[MS2] α-Ta₂C in P3̄m1 (remark: doubtful): mean Fermi velocity = 4.295 10⁵ m/s
[GGA-PBEsol] V₂Nb₂C₃N in R3̄m: volume = 10 Å³ per atom
[GGA-PBEsol] In4BPSb4 in R3m: density of states within about 0.2 eV of the Fermi level = 0.158 states/eV per atom
[HSE] CdCu₂GeSeS₃ in P1, ordered, space group P1, 50% unlike pairs: volume = 21 Å³ per atom
[DSH] C₈H₂₂N₂O₂₀ in P1̄, at a pressure of 3 GPa: calculated band gap = 7.4 eV [measured: C8H22N2O20 (P-1) at ambient pressure: optical gap = 4.01 eV]
[optB88-vdW] PtSrCl₆ in R3̄m (remark: doubtful): hole mass (harmonic mean over directions) = 2.966 m_e
[GGA-PBEsol] RuMnSi₂ in P2₁, lattice parameters set to MnFeSi₂ values: calculated band gap = 0.0 eV
[GGA-PBEsol] NiLa in Cmcm, biaxial ε_∥ = +2%, (001) plane: volume = 22 Å³ per atom